{"formula": "PTa", "sg": "I4₁md", "case": "biaxially strained by -3% in the (100) plane", "xc": "rMGGAC", "calculated band-gap energy [eV]": 0.00, "observed": "unstrained PTa (I41md): band gap 0 eV (metallic, no gap)"}
{"formula": "Ti4Pt2Si3Ge", "sg": "Amm2", "xc": "WC", "calculated band-gap energy [eV]": 0.00}